Simulation summary

[PBEsol] Na3AsSe3 in P213: lattice parameter a = 8.807 angstrom, density = 3.703 g/cc, mean NN distance = 2.660 angstrom, min. Se–1NN distance = 2.419 angstrom, maximum first-shell bond length around selenium = 2.419 angstrom [experiment: a = 8.925 Å (single crystal, single-crystal X-ray diffraction)]
[PBE] double perovskite strontium magnesium molybdate in I4/m, no. 87: lattice parameter a = 5.611 angstrom, length of lattice vector c = 8.033 angstrom, density = 5.141 g/cc, mean NN distance = 2.085 angstrom [experiment: a = 5.571, c = 7.923 Å (298 K, neutron powder diffraction)]
[PBE+U] VSr2OF6 in Cc, no. 9: lattice parameter a = 11.14 angstrom, b-axis lattice constant = 8.872 angstrom, length of lattice vector c = 6.943 angstrom, interaxial angle β in the conventional cell = 125.1 degrees
[PBEsol] TiTa2NbCo8 in R3m, -1.6% uniaxial strain along [0001]: lattice parameter a = 4.701 angstrom, length of lattice vector c = 22.57 angstrom, density = 11.23 g/cc, mean NN distance = 2.436 angstrom, min. Co–1NN distance = 2.313 angstrom, maximum first-shell bond length around cobalt = 2.379 angstrom
[PBEsol] MnS (manganese sulfide) in P6_3/mmc, no. 194, pressurized to 5 GPa: lattice parameter a = 3.224 angstrom, length of lattice vector c = 5.565 angstrom, density = 5.768 g/cc, mean NN distance = 2.324 angstrom, min. S–1NN distance = 2.324 angstrom, maximum first-shell bond length around sulfur = 2.324 angstrom [experiment: MnS (alabandite, Fm-3m) at ambient pressure: density 4.055 g/cm³ (at STP)]
[PBEsol] Zn4MgS4Se in R3m, no. 160: lattice parameter a = 3.865 angstrom, length of lattice vector c = 47.53 angstrom, density = 3.995 g/cc, mean NN distance = 2.344 angstrom, min. Se–1NN distance = 2.406 angstrom, maximum first-shell bond length around selenium = 2.437 angstrom
[PBE+U] Zn5Ni2Sr2F18 in P-1, no. 2: lattice parameter a = 6.876 angstrom, b-axis lattice constant = 7.362 angstrom, length of lattice vector c = 7.613 angstrom
[PBEsol] Rb3Ge3Br2ClI6 in Cm, no. 8, -1.5% biaxial strain parallel to (001): lattice parameter a = 13.25 angstrom, b-axis lattice constant = 8.131 angstrom, length of lattice vector c = 10.15 angstrom, density = 4.357 g/cc, mean NN distance = 2.859 angstrom, min. Br–1NN distance = 2.540 angstrom
[r²SCAN] AlGa3P4 in Cm, no. 8: lattice parameter a = 12.79 angstrom, b-axis lattice constant = 3.858 angstrom, length of lattice vector c = 6.681 angstrom, density = 3.682 g/cc, mean NN distance = 2.361 angstrom, interaxial angle β in the conventional cell = 100.0 degrees
[PBEsol] In2AlAs3 in Cc, +1% biaxial strain in the (010) plane: lattice parameter a = 7.350 angstrom, b-axis lattice constant = 12.54 angstrom, length of lattice vector c = 7.350 angstrom, density = 5.005 g/cc, mean NN distance = 2.526 angstrom, min. As–1NN distance = 2.465 angstrom
[PBE+U] γ-CoV2O6 in P-1: lattice parameter a = 4.869 angstrom, b-axis lattice constant = 7.297 angstrom, length of lattice vector c = 9.004 angstrom [experiment: a = 4.807 Å (powder XRD, on the paper's own axes)]
[PBEsol] WZ aluminum arsenide: lattice parameter a = 4.009 angstrom, length of lattice vector c = 6.588 angstrom, density = 3.691 g/cc, mean NN distance = 2.458 angstrom [experiment: AlAs (zincblende, F-43m): density 3.76 g/cm³]
[PBE] alpha-zinc sulfate, -3% biaxial strain parallel to (100): lattice parameter a = 8.881 angstrom, b-axis lattice constant = 6.629 angstrom, length of lattice vector c = 4.700 angstrom, density = 3.875 g/cc, mean NN distance = 1.570 angstrom, min. Zn–1NN distance = 1.990 angstrom [experiment: ZnSO4 (Pnma): a = 8.604, b = 6.746, c = 4.774 Å (crystal structure refinement, on the paper's own axes); unstrained ZnSO4 (zinkosite, Pnma): density 3.883 g/cm³ (298 K)]
[PBEsol] TiCa2SiO6 in P4/mmm, no. 123, +1% [110] uniaxial strain: lattice parameter a = 3.763 angstrom, length of lattice vector c = 7.318 angstrom, density = 4.041 g/cc, mean NN distance = 1.967 angstrom, min. O–1NN distance = 1.713 angstrom, maximum first-shell bond length around oxygen = 1.881 angstrom
[rev-vdW-DF2] Sn2SSe in Pmn21: lattice parameter a = 4.109 angstrom, b-axis lattice constant = 11.47 angstrom, length of lattice vector c = 4.408 angstrom, density = 5.571 g/cc, mean NN distance = 2.716 angstrom
[PBE] V6BC3 in P-3m1, no. 164: lattice parameter a = 2.942 angstrom, length of lattice vector c = 27.66 angstrom
[LDA] MnMg3Te4 in P-4m2, no. 115: lattice parameter a = 4.451 angstrom, length of lattice vector c = 12.59 angstrom, density = 4.248 g/cc, mean NN distance = 2.709 angstrom
[PBE] cubic potassium tin iodide, pressurized to 1.5 GPa: lattice parameter a = 6.100 angstrom, density = 3.939 g/cc, mean NN distance = 3.303 angstrom, average nearest-neighbor distance at the 6-coordinate Sn site = 3.050 angstrom
[PBEsol] Al2Ga3InN6 in Cm, no. 8, -1.5% biaxial strain parallel to (010): lattice parameter a = 16.52 angstrom, b-axis lattice constant = 3.242 angstrom, length of lattice vector c = 5.128 angstrom, density = 5.585 g/cc, mean NN distance = 1.913 angstrom, min. Ga–1NN distance = 1.904 angstrom
[PBEsol] delafossite CuInO2 in R-3m: lattice parameter a = 3.309 angstrom, length of lattice vector c = 17.26 angstrom, density = 6.404 g/cc, mean NN distance = 1.910 angstrom [experiment: a = 3.29, c = 17.39 Å (3-layer polytype, powder)]
[PBE+U] V4Li2O9 in C2/c, no. 15: lattice parameter a = 8.906 angstrom, b-axis lattice constant = 4.965 angstrom, length of lattice vector c = 13.88 angstrom, interaxial angle β in the conventional cell = 90.80 degrees
[PBE+U] SnHg2EuTm in P4_2/mnm, no. 136: lattice parameter a = 8.092 angstrom, length of lattice vector c = 8.449 angstrom
[r²SCAN] double perovskite MoCoBa2O6: lattice parameter a = 8.057 angstrom, density = 6.673 g/cc, mean NN distance = 2.135 angstrom, min. O–1NN distance = 1.937 angstrom, maximum first-shell bond length around oxygen = 2.091 angstrom [experiment: a = 8.086 Å (diffraction)]
[LDA] TiVHfO6 in P3m1, no. 156: lattice parameter a = 3.417 angstrom, length of lattice vector c = 8.212 angstrom, density = 7.463 g/cc, mean NN distance = 2.021 angstrom, min. V–1NN distance = 1.929 angstrom, maximum first-shell bond length around vanadium = 2.058 angstrom
[PBE] AlGaSb2 in P-4m2, no. 115, pressurized to 4 GPa: lattice parameter a = 4.301 angstrom, length of lattice vector c = 6.066 angstrom, density = 5.035 g/cc, mean NN distance = 2.630 angstrom, min. Ga–1NN distance = 2.629 angstrom, maximum first-shell bond length around gallium = 2.629 angstrom
[PBEsol] PtCoFe in C2/m, no. 12, +3% biaxial strain parallel to (100): lattice parameter a = 8.496 angstrom, b-axis lattice constant = 2.721 angstrom, length of lattice vector c = 7.534 angstrom, density = 13.14 g/cc, mean NN distance = 2.533 angstrom, min. Fe–1NN distance = 2.511 angstrom
[PBEsol] ZnCdSeTe in P3m1: lattice parameter a = 4.283 angstrom, length of lattice vector c = 21.23 angstrom, density = 5.677 g/cc, mean NN distance = 2.572 angstrom, min. Cd–1NN distance = 2.617 angstrom, maximum first-shell bond length around cadmium = 2.804 angstrom
[PBEsol] VGe3 in Pm-3n, +1.6% uniaxial strain along [111]: lattice parameter a = 5.011 angstrom, density = 7.096 g/cc, mean NN distance = 2.574 angstrom, min. Ge–1NN distance = 2.506 angstrom, maximum first-shell bond length around germanium = 3.106 angstrom, average transverse strain = -0.845 %
[PBEsol] In3GaP3Sb in Pmm2: lattice parameter a = 4.176 angstrom, b-axis lattice constant = 8.410 angstrom, length of lattice vector c = 5.905 angstrom, density = 5.036 g/cc, mean NN distance = 2.503 angstrom
[PBE] FeZr2Se2S2 in Cm, no. 8, +0.5% biaxial strain parallel to (001): lattice parameter a = 14.02 angstrom, b-axis lattice constant = 3.743 angstrom, length of lattice vector c = 6.464 angstrom, density = 5.060 g/cc, mean NN distance = 2.416 angstrom, min. Fe–1NN distance = 2.229 angstrom
[r²SCAN] β-WB in Cmcm, at 20 GPa: lattice parameter a = 3.111 angstrom, b-axis lattice constant = 8.334 angstrom, length of lattice vector c = 3.044 angstrom, density = 16.38 g/cc, mean NN distance = 2.059 angstrom, min. B–1NN distance = 1.833 angstrom [experiment: WB (Cmcm): a = 3.135, b = 8.454, c = 3.066 Å (on the paper's own axes); WB (β, Cmcm) at ambient pressure: density 16 g/cm³]
[PBEsol] Al2YLaO6 in I-42m, no. 121, +1% [001] uniaxial strain: lattice parameter a = 5.241 angstrom, length of lattice vector c = 7.614 angstrom, density = 5.998 g/cc, mean NN distance = 1.999 angstrom, min. O–1NN distance = 1.894 angstrom, maximum first-shell bond length around oxygen = 1.903 angstrom